Computed values

Compound & Symmetry & Case & Theory & Result & experiment \\
\hline
Mg$_{2}$ZnO$_{3}$ & #139 & +0.5% biaxial strain in the (100) plane & LDA & V/N 9.4 Å³ per atom & - \\
YCu & #63 & - & r²SCAN & polycrystalline transverse sound velocity 1.651 km/s; Debye temperature from elastic constants 199.8 K & YCu (Pnma): Debye temperature 260 K (calorimetric, calorimetry 2-80 K) \\
Au2Sn3Pb & P42/mcm & - & PET-OMat-S (machine-learned potential) & heat of formation -0.13 eV per atom & - \\
SnGeSe$_{2}$ & #26 & - & rev-vdW-DF2 & relative energy E$_{rel}$ (reference: P21/c ordering) 2.229 meV/atom & - \\
C$_{13}$H$_{9}$NSe & #19 & at 2 GPa & rVV10 & softest optical mode frequency at q = 0 (negative if unstable) 28.74 cm⁻¹ & - \\
KNa2AsO4 & I-42m & - & rMS-RPBEl & V/N 16.5 Å³ per atom & - \\
C$_{6}$H$_{7}$NO$_{3}$ & #11 & at 6 GPa & r²SCAN+D3(BJ) & a-axis length 5.430 Å; unit cell dimension b 5.495 Å; cell parameter along the c axis 8.379 Å; ρ 1.880 g cm⁻³; mean nearest-neighbour distance 1.167 Å; d$_{min}$(O–first shell) 1.213 Å & - \\
Cr$_{2}$Ru$_{3}$Al & #123 & - & WC & V/N 12.9 Å³ per atom & - \\